## cubic BAs, pressurized to 12 GPa
HLE16 results
mean electronic relative permittivity: 8.898
long-wavelength refractive index (mean over directions): 2.983
birefringence (extraordinary less ordinary index): 0.000
experiment: BAs (F-43m) at ambient pressure: refractive index 3.29 (at 657 nm, Fabry-Perot interference)

## La2Au3Ag in Pmm2
HSE06 results
calculated band gap: 0.00 eV

## Sn2GaO in R3m
GGA-PBEsol results
density of states within about 0.2 eV of the Fermi level: 0.369 states/eV per atom
mean Fermi velocity: 8.365 10⁵ m/s

## Ag2B2TeS2Se in C2, (001) biaxial strain, ε∥ = +3.6%, ε⊥ = 0
r²SCAN results
remark: without LO-TO splitting
highest zone-center phonon frequency: 616 cm⁻¹